{"formula": "CuAlHfTiO₆", "sg": "R3, No. 146", "xc": "DFT-r2SCAN", "heat of formation [eV per atom]": -2.88}
{"formula": "HfTi₃Si₂Ge₂", "sg": "Pm, No. 6", "xc": "LAK", "remark": "doubtful: it includes the strain energy of another functional's geometry", "heat of formation [eV per atom]": -0.63}
{"formula": "GeSiO₄", "sg": "I-4, No. 82", "xc": "DFT-r2SCAN", "heat of formation [eV per atom]": -2.37}
{"formula": "KTaO₃", "sg": "R3m, No. 160", "xc": "MACE-MPA-0 (machine-learned potential)", "heat of formation [eV per atom]": -2.82, "expt.": "KTaO3 (perovskite, Pm-3m): formation enthalpy = -1408 kJ/mol, or -2.919 eV/atom (powder, calorimetry)"}
{"formula": "HfIrSi₂", "sg": "Pmma, No. 51", "xc": "rSCAN", "remark": "doubtful: it includes the strain energy of another functional's geometry", "heat of formation [eV per atom]": -0.55}
{"formula": "Ge2ZrSnO6", "sg": "I4mm", "xc": "SevenNet-0 (machine-learned potential)", "heat of formation [eV per atom]": -1.74}
{"formula": "InGa2Sb3", "sg": "R3", "xc": "MACE-MPA-0 (machine-learned potential)", "heat of formation [eV per atom]": -0.14}
{"formula": "CdMnFe₄O₈", "sg": "F-43m, No. 216", "xc": "PBE+U", "heat of formation [eV per atom]": -1.73}
{"formula": "Rb2WHgF6", "sg": "Fm-3m", "xc": "DFT-PBEsol", "heat of formation [eV per atom]": -2.15}
{"formula": "Ca₂TiSnO₆", "sg": "P4/mmm, No. 123", "xc": "DFT (LDA)", "heat of formation [eV per atom]": -2.99}
{"formula": "In₂Ga₅P₂Sb₅", "sg": "Cm, No. 8", "xc": "DFT (LDA)", "remark": "doubtful: it includes the strain energy of another functional's geometry", "heat of formation [eV per atom]": -0.13}
{"formula": "Na₂Si₂O₅", "sg": "Ccc2, No. 37", "xc": "DFT-PBE", "heat of formation [eV per atom]": -2.52, "expt.": "Na2Si2O5 (SOL-A): formation enthalpy = -590.36 kcal/mol (298 K)"}
{"formula": "Ti₃Ge₂Si", "sg": "P6₃/mmc, No. 194", "xc": "DFT-PBE", "heat of formation [eV per atom]": -0.45}
{"formula": "HfNbTi₂O₈", "sg": "Pm, No. 6", "xc": "MACE-MPA-0 (machine-learned potential)", "heat of formation [eV per atom]": -3.16}
{"formula": "AuBiIn", "sg": "F-43m, No. 216", "xc": "RPBE", "heat of formation [eV per atom]": -0.08}
{"formula": "MgZn₂S₃", "sg": "Pmm2, No. 25", "xc": "DFT-PBE", "heat of formation [eV per atom]": -1.02}